According to PBE0, matlockite-type BaFBr has a calculated energy gap of 6.8 eV. As measured, BaFBr (P4/nmm) has a band gap of 8.3 eV (excitation spectrum threshold).

At the PBE+D3(BJ) level, WMoS4 [Pm] (-0.5% biaxial strain in the (001) plane) shows an orientationally averaged effective hole mass (harmonic average) of 0.692 m₀, a strain energy per atom of 0.887 meV per atom and an avg. in-plane stress (+ = tension) of -1.486 GPa.

According to GLLB-SC, a sheet of In3GaSe4 (+4% biaxial strain in its plane) has a calculated energy gap of 1.9 eV.

At the PBE level, hexagonal O2 Si1 [P6322] shows a lattice parameter a of 5.113 Å, a cell parameter along the c axis of 8.629 Å, a density of 2.043 g/cm^3, an average distance from each atom to its closest neighbor of 1.620 Å, a shortest bond length from O to its first coordination sphere of 1.615 Å and a largest O–ligand distance in the first coordination shell of 1.624 Å. In experiments on O2 Si1 (P6322), a = 5.01 Å (β-tridymite (intermediate)). In experiments on O2 Si1 (α), the density is 2.6 g/cm³.

According to LDA, trigonal As1 Ga1 N2 [P3m1] (remark: doubtful: it includes the strain energy of another functional's geometry) has a formation enthalpy of 0.1 eV/atom.

At the PBE level, monoclinic Ge1 Ni6 Pt2 Si7 [Pm] (-3% biaxial strain in the (001) plane) shows an electronic DOS in a window of about ±0.4 eV centered on the Fermi energy of 0.343 states/eV per atom, a strain energy per atom of 21.16 meV per atom and an avg. in-plane stress (+ = tension) of -8.558 GPa.

At the r²SCAN level, Cs2TlVF6 [R-3m] shows a max. atomic spin moment ms of 1.850 μ_B.

According to PBE, rhombohedral ordered Hf0.5Ti0.5O2 [R-3m] has an atomic volume of 10 Å3/atom.

According to r²SCAN, monoclinic Ge3 N8 Si1 Sn2 [Cm] (+1.5% biaxial strain in the (001) plane) has a strain energy per atom of 8.051 meV per atom and an avg. in-plane stress (+ = tension) of 7.701 GPa.

According to PBE, tetragonal La1 Na1 O6 Ti2 [P4/mmm] (remark: doubtful) has a me* of 0.65 m₀.

According to PBEsol, tetragonal ordered Mg0.25Zn0.75O [I-42m] has a calculated minimum direct band gap of 1.287 eV. Measurements on Mg0.25Zn0.75O (alloy, wurtzite, P63mc) find a band gap of 3.8 eV (film, 300 K, optical absorption).

At the optB88-vdW level, monoclinic Hf1 Pt1 S4 [P2/m] shows a me* of 0.43 m₀.

At the rigid-ion Morse (force field) level, monoclinic ordered Sn0.25Si0.75O2 [C2] shows a Voigt–Reuss–Hill shear modulus of 21.66 GPa and a Hill Young's modulus EH of 37.69 GPa.

According to PBE+D3(BJ), alpha-SnO [P4/nmm] (started as P4/nmm) has an electronic DOS in a window of about ±0.4 eV centered on the Fermi energy of 0.044 states/eV per atom, a Voigt–Reuss–Hill shear modulus of 25.84 GPa, a Hill Young's modulus EH of 64.19 GPa, an elastic stiffness constant C11 of 93.26 GPa, an elastic stiffness constant C12 of 82.70 GPa and an elastic stiffness constant C13 of 13.90 GPa.

According to PBE, Pb2TiNbO6 [P4/mmm] has a formation enthalpy of -2.1 eV/atom.

According to rigid-ion Morse (force field), SnGeSiO6 [P2] has an atomic volume of 18 Å3/atom.

At the PBEsol level, V2TaNbO8 [C2/m] (+3% biaxial strain in the (100) plane) shows a total magnetic moment per atom of 0.3 μB per atom.

At the PBE level, orthorhombic In1 Ni2 Sb1 [Pmn21] (+1.5% uniaxial strain along [010]) shows a calculated energy gap of 0.0 eV.

According to PBE, orthorhombic B1 Pd1 [Pnma] has a calculated energy gap of 0.0 eV.

At the PET-OMat-S (machine-learned potential) level, orthorhombic C1 Sn1 Te1 Zn1 [I212121] (+2% biaxial strain in the (001) plane) shows a strain energy per atom of 6.309 meV per atom and an avg. in-plane stress (+ = tension) of 2.200 GPa.

At the GFN1-xTB (tight binding) level, hexagonal Mo3 S8 Ta1 [P-6m2] (remark: doubtful: it relaxed to a cell whose proportions differ from the given one's by over 8%) shows an electronic DOS in a window of about ±0.4 eV centered on the Fermi energy of 0.218 states/eV per atom, a Voigt–Reuss–Hill shear modulus of 23.66 GPa, a Hill Young's modulus EH of 62.14 GPa, an elastic stiffness constant C11 of 149.5 GPa, an elastic stiffness constant C12 of 46.33 GPa and an elastic stiffness constant C13 of 12.65 GPa.

According to r²SCAN, CoPd3GeSi3 [Pm] (+2% biaxial strain in the (001) plane) has an electronic DOS in a window of about ±0.2 eV centered on the Fermi energy of 0.264 states/eV per atom.

At the PBE level, hexagonal N4 Nb1 Sc2 Ta1 [P-6m2] (P-6m2 order with 40% unlike pairs) shows a lattice parameter a of 3.078 Å, a cell parameter along the c axis of 10.62 Å, a density of 7.999 g/cm^3 and an average distance from each atom to its closest neighbor of 2.217 Å.

According to PBEsol, HfGe3Si2N8 [Pm] (remark: doubtful: it includes the strain energy of another functional's geometry) has a formation enthalpy of -0.6 eV/atom.